CaMgSn (F-43m); r²SCANh; V/N 30 Å³ per atom [observed: CaMgSn (Pnma): volume = 26.68 Å³/atom (diffraction)]
cubic rubidium niobium bromide (RbNbBr6) (F-43m); HSEsol; calculated direct gap E_g^dir 2.31 eV; calculated density 3.77 g cm⁻³; E_compound − E_competing phases 5 meV per atom
tetragonal Y2RhTl8 intermetallic (P4/mmm); r2SCAN; V/N 25 Å³ per atom
rhombohedral titanium boride (Ti2B5) (R-3m); r2SCAN; incompressibility 254 GPa
triclinic iron oxide (Fe3O5) (P-1); r²SCAN+U; net magnetic moment μ 0.5 μB/atom
monoclinic magnesium nickel oxide (Mg3NiO4) (P2/c); r²SCAN+U; net magnetic moment μ 0.0 μB/atom
rhombohedral BaCd(CO3)2 (R-3); r2SCAN; V/N 14 Å³ per atom
KVF3 (C2221); r²SCAN+U; site magnetic moment (max.) 2.22 Bohr magnetons; μ_0M_s 0.00 T; energy by which FM order is favored over the best competing order -75 meV per magnetic atom
tetragonal lithium strontium copper nitride (Li2SrCu2N2) (I4_1/amd); r2SCAN; net magnetic moment μ 0.0 μB/atom
monoclinic thallium aluminum telluride (TlAl3Te5) (Cm); r²SCAN+rVV10; net magnetic moment μ 0.0 μB/atom
tetragonal hafnium gallium antimonide (Hf2GaSb3) (P-4m2); r2SCAN; calculated band gap 0.0 eV
cubic erbium gold antimonide (Er3Au3Sb4) (I-43d); HSE06 (remark: 4f levels left out); calculated direct gap E_g^dir 1.15 eV
MnSnCl4 (Fdd2); r²SCAN+U; ΔE_f -1.3 eV/atom
Na2Be2AsP (P4mm); r²SCAN, on the structure from HSEsol; high-frequency dielectric constant calculated with r2SCAN 6.96
tetragonal magnesium beryllium fluoride (MgBeF4) (I4_1/amd); HSE06; calculated direct gap E_g^dir 10.35 eV
tetragonal molybdenum rhenium carbide (Mo2ReC2) (I4/mmm); PBE; G 207 GPa; tensile modulus 515 GPa